Calculated properties

| Formula | Symmetry | Functional | Atomic volume [Å³/atom] | experimental value |
|---|---|---|---|---|
| RaRuTeO$_6$ | P312 | r²SCAN | 16.0 | - |
| BaLa(BO$_3$)$_2$ | C2/c | r²SCAN | 14.6 | - |
| Ca$_8$Pd$_2$Cu | Cm | r²SCAN | 31.4 | - |
| LaSmCr$_2$O$_8$ | I$\bar{4}$m2 | r2SCAN+U | 14.4 | - |
| BaCoNiGe$_2$ | I$\bar{4}$m2 | r²SCAN | 20.3 | - |
| V6MoGe2 | C2/m | r²SCAN | 13.7 | - |
| ScPt$_2$Sn | Fm$\bar{3}$m | r²SCAN | 17.7 | volume 17.28 Å³/atom (diffraction) |
| Rb$_2$Ce$_2$NpS$_6$ | C2/m | r2SCAN+rVV10 | 31.3 | - |
| AcCuO3 | Pm-3m | r²SCAN | 12.0 | - |
| HfFe$_3$B$_2$ | P6/mmm | r²SCAN | 10.5 | - |
| Cu$_5$As | P$\bar{6}$2m | r²SCAN | 12.3 | - |
| Rh$_2$HfGe | I4/mmm | r²SCAN | 15.3 | - |